Computed values

| formula | symmetry | system | method | remark | result | observed |
|---|---|---|---|---|---|---|
| hexagonal AlWHfC | P-6m2 | - | GGA-PBE | - | density of states within about 0.2 eV of the Fermi level 0.529 states/eV per atom | - |
| Ge3Si | P-4m2 | -1% uniaxial strain along [001] | GGA-PBEsol | without LO-TO splitting | highest zone-center phonon frequency 396 cm⁻¹ | - |
| orthorhombic NiCoB | Fmmm | - | GGA-PBEsol | - | volume 8.4 Å³ per atom | - |
| trigonal AlInSb2 | P3m1 | +2% uniaxial strain along [11-20], other dimensions held | r2SCAN meta-GGA | - | lowest optical phonon at the zone centre (negative if imaginary) 40.44 cm⁻¹ | - |
| HfTiO4 | P21/c | -2% uniaxial strain along [100] | PET-MAD-S 1.6 (machine-learned potential) | - | energy relative to the unstrained cell 2.723 meV/atom; uniaxial stress, positive in tension -3.768 GPa | - |
| trigonal ScGe2SbSe5 | P3m1 | - | rev-vdW-DF2 | - | density 5.406 g/cm³; mean distance to the nearest neighbour 2.744 Å; lattice constant a 3.961 Å; lattice constant c 15.98 Å; mean distance from the Se site to its first shell of neighbours 2.826 Å | - |
| cubic AlTi3Si | Pm-3m | - | MACE-MPA-0 (machine-learned potential) | - | bulk modulus 98 GPa | - |
| cubic ZnTe | - | - | SevenNet-l3i5 (machine-learned potential) | - | volume 29.6 Å³ per atom | volume = 28.22 Å³/atom (diffraction) |
| tetragonal GeInSbTe4 | I-4m2 | - | PET-OMat-S (machine-learned potential) | - | formation energy -0.07 eV per atom | - |
| FeOCl | P2/c | +1% uniaxial strain along [100] | PBE+U | - | largest spin moment on one atom 3.762 μB | - |
| monoclinic CoFeB2 | P21/m | +3% uniaxial strain along [100] | GGA-PBE | - | volume 7.9 Å³ per atom | - |
| ZrTiGe2 | Pmmn | - | PET-MAD-S 1.6 (machine-learned potential) | - | formation energy -0.56 eV per atom | - |
| Al2PAs | R3m | - | SCAN | - | calculated band gap 1.73 eV | - |
| Ni3S2 | R32 | -1.5% biaxial strain in the (0001) plane | MACE-MPA-0 (machine-learned potential) | - | volume 13.2 Å³ per atom | unstrained Ni3S2 (R32): volume = 13.60 Å³/atom (diffraction) |
| orthorhombic MnZrCaSrO6 | Pmmm | - | GGA-PBEsol | - | lattice constant a 4.007 Å; lattice constant b 5.508 Å; lattice constant c 5.521 Å; density 5.041 g/cm³; mean distance to the nearest neighbour 2.079 Å | - |
| tetragonal Nb3TaC2N2 | I4/mmm | -1% biaxial strain in the (001) plane | PET-OMat-S (machine-learned potential) | - | volume 11.0 Å³ per atom | - |
| anti-NiAs-type NbN | - | - | optB88-vdW | - | calculated band gap 0.00 eV | NbN (Fm-3m): band gap = 0 eV (a metal, no gap) |
| trigonal CuAgCl2 | P3m1 | +1.2% biaxial strain in the (0001) plane | r2SCAN meta-GGA | - | calculated band gap 0.59 eV | - |
| MgP2ZrS6 | - | sheet, on the lattice of MgP2TiS6 | HSEsol | doubtful: this k-mesh is coarse for a metal | work function 4.10 eV | - |
| monoclinic Sb4P3I3 | Pm | at 1 GPa | GGA-PBEsol | - | volume 27.7 Å³ per atom | - |
| theta-Al2O3 | - | -4.5% biaxial strain in the (001) plane, other dimensions held | DFT-LDA | - | mean electron effective mass 0.49 electron masses | - |
| SrCrSiO5 | C2/c | - | PBE+U | - | net magnetic moment 0.25 μB per atom | - |
| antifluorite Rb2O | Fm-3m | - | CHGNet 0.3.0 (machine-learned potential) | - | volume 27.2 Å³ per atom | volume = 25.52 Å³/atom (diffraction) |
| PbHgBr4 | - | sheet | GGA-PBEsol | - | electron affinity 4.78 eV | - |
| NbWS4 | - | sheet | r2SCAN meta-GGA | - | density of states within about 0.2 eV of the Fermi level 0.390 states/eV per atom | - |
| zinc-blende HfC | F-43m | - | GW (G₀W₀@LDA) | doubtful: the step to a band edge, which was taken from another method's bands, may not hold here | calculated smallest direct gap 0.705 eV | - |
| B2 AgMg | - | +3% uniaxial strain along [110] | PET-OMAD-S (machine-learned potential) | - | lowest optical phonon at the zone centre (negative if imaginary) 197.2 cm⁻¹ | - |
| hexagonal MoWSe4 | P-6m2 | +3% biaxial strain in the (0001) plane | PET-MAD-S 1.6+D3(BJ) (machine-learned potential) | - | energy relative to the unstrained cell 22.87 meV/atom; mean in-plane stress, positive in tension 5.685 GPa | - |
| cubic SnInLi2 | Fm-3m | at 8 GPa | GGA-PBEsol | - | lowest optical phonon at the zone centre (negative if imaginary) 111.4 cm⁻¹ | - |
| orthorhombic Pb4Zn4CoY2 | Pmm2 | -1% biaxial strain in the (010) plane | GGA-PBE | - | longest distance from Pb to its first shell of neighbours 3.489 Å; strain normal to the (010) plane 0.897 % | - |
| ZnGeCl6 | - | sheet | PBE0@PBE | - | electron affinity 4.54 eV | - |
| orthorhombic InB7P8 | Imm2 | - | vdW-DF-C09 | doubtful: it includes the strain energy of another functional's geometry | formation energy 0.39 eV per atom | - |